Computed values

When RbCl (Fm-3m) is measured, the volume is 35.63 Å³/atom (diffraction).
Q: What does DFT-PBEsol give for B1 RbCl?
A: The volume is 35.0 Å³ per atom.

Task: estimate the MACE-MPA-0 (machine-learned potential) result for Ta2NbC3 (I4/mmm).
Answer: lowest optical phonon at the zone centre (negative if imaginary) 113.0 cm⁻¹

Task: estimate the DFT-PBEsol result for BAl2As3 (P3m1).
Answer: density 4.042 g/cm³, mean distance to the nearest neighbour 2.267 Å, lattice constant a 3.801 Å, lattice constant c 9.507 Å and mean distance from the B site to its 4 nearest neighbours 2.233 Å

Q: What does DFT-r2SCAN give for FeP2 (Pnnm) (on the lattice of RuP2)?
A: The hole mass (harmonic mean over directions) is 2.475 m_e.

Task: estimate the DFT-PBEsol result for LaCd2Ge2 (P-3m1).
Answer: elastic constant C33 94.59 GPa, elastic constant C44 13.30 GPa, Drude plasma energy (mean over directions) 4.669 eV, Drude plasma energy (in the basal plane) 4.579 eV, Drude plasma energy (along c) 4.846 eV and resistivity times mean free path, ρλ (mean over directions) 15.42 10⁻¹⁶ Ω m²

Q: What does r2SCAN+rVV10 give for TiMo5Pt2 (P-4m2)?
A: The computed band gap is 0.00 eV.

In experiments on HfGeS (P4/nmm), the volume is 17.25 Å³/atom (diffraction).
Task: estimate the DFT (LDA) result for HfGeS (P4/nmm).
Answer: volume 16.5 Å³ per atom

Q: What does SCAN give for BeZnS2 (P-4m2) (-3.6% strain applied along the [001] axis)?
A: The computed smallest direct gap is 3.507 eV.

In the lab, BaSnO3 (cubic perovskite, Pm-3m) at ambient pressure shows a band gap of 2.95 eV (single crystal, optical transmission).
Task: estimate the GW (G0W0@PBE) result for cubic BaSnO3 (Pm-3m) (at 10 GPa).
Answer: computed band gap 3.15 eV

When GaN (P63mc) is measured, the thermal conductivity is 2 W/(cm K), or 200 W/(m K) (single crystal, 1e+18 carriers per cm³, in the basal plane, 298 K, n-type, laser flash) and the thermal conductivity is 2 W/(cm K) (single crystal, 1e+18 carriers per cm³, along c, 298 K, n-type, laser flash). When unstrained GaN (hexagonal, P63mc) is measured, the thermal conductivity is 210 W/(m K).
Task: estimate the PET-OMat-S (machine-learned potential) result for GaN (-3% strain applied along the [0001] axis).
Answer: mean lattice thermal conductivity at 300 K 218.3 W/(m K), lattice thermal conductivity across the c axis at 300 K 215.5 W/(m K), lattice thermal conductivity along the c axis at 300 K 223.9 W/(m K) and mean lattice thermal conductivity at 300 K with a single isotope of each element 290.0 W/(m K)

Measurements on unstrained HfN (rock-salt, Fm-3m) find a resistivity of 33 μΩ cm (bulk, approximate).
Q: What does DFT-PBEsol give for rock-salt HfN (Fm-3m) (+1.2% biaxial strain in the (110) plane)?
A: The phonon-limited resistivity at 300 K is 12.1 μΩ cm.

Q: What does DFT-r2SCAN give for Ta3NbC4 (P4/mmm)?
A: The bulk modulus is 333 GPa.